* zinc tin nitride (R3m), -2% biaxial strain in the (0001) plane: r2SCAN+rVV10 atomic volume 13.2 A^3/atom
* ZrPtCo5Ge6 (Cmm2): PBEsol atomic volume 13.3 A^3/atom
* AgCuBr2 (R-3m): PET-OMat-S (machine-learned potential) atomic volume 22.0 A^3/atom
* Cd3HgSTe3 (Pm), +1% biaxial strain in the (100) plane: PBEsol atomic volume 32.0 A^3/atom
* TiMo3Fe8 (P3m1), -0.5% uniaxial strain along [0001]: LDA atomic volume 11.3 A^3/atom
* KLaSn2O6 (P4/mmm), +2% uniaxial strain along [001]: CHGNet 0.3.0+D3(BJ) (machine-learned potential) atomic volume 13.8 A^3/atom
* Sc3YN (Pm-3m): PBE atomic volume 20.1 A^3/atom
* TaSbS5 (I4mm): MACE-MPA-0 (machine-learned potential) atomic volume 35.5 A^3/atom
* BaSrHf2O6 (P4/mmm): LDA atomic volume 13.8 A^3/atom
* NaLi2F3 (P2/m): PET-MAD-S 1.6 (machine-learned potential) atomic volume 9.6 A^3/atom
* GeSiO4 (Cmmm), at 4 GPa: rigid-ion Morse (force field) atomic volume 8.8 A^3/atom
* Sc2InGaN4 (Pmm2), +1% biaxial strain in the (001) plane: PET-OMAD-S (machine-learned potential) atomic volume 11.3 A^3/atom
* SrZn2Ge2 (I4/mmm): r2SCAN atomic volume 20.3 A^3/atom
* Ga2AlN2Sb (P3m1): PBE atomic volume 16.7 A^3/atom
* α-gallia, at 1.5 GPa: revPBE atomic volume 10.3 A^3/atom [expt.: Ga2O3 (C2/m) at ambient pressure: volume 10.44 Å³/atom (273 K, diffraction)]
* SnGe2Si2 (Cm), -3% biaxial strain in the (100) plane: GFN1-xTB (tight binding) atomic volume 23.8 A^3/atom
* LiVO2 (R-3m), -3% uniaxial strain along [0001]: PBE atomic volume 8.5 A^3/atom
* TiNbCuAl5 (P4/mmm): PBEsol atomic volume 15.3 A^3/atom
* YCu (Pm-3m): r2SCAN atomic volume 20.7 A^3/atom
* Al2NP (P3m1), -0.5% biaxial strain in the (0001) plane: LDA atomic volume 14.5 A^3/atom
* ScAgBr4 (P2/m): vdW-DF-C09 atomic volume 27.4 A^3/atom
* Zn3S2Se (P3m1): MACE-MPA-0 (machine-learned potential) atomic volume 21.4 A^3/atom
* zirconium oxide (Pca21), +2% biaxial strain in the (001) plane: LAK atomic volume 12.1 A^3/atom [expt.: unstrained ZrO2 (Pca21): volume 11.28 Å³/atom (diffraction)]
* Cu3In2AlO6 (C2/m): PBEsol atomic volume 12.4 A^3/atom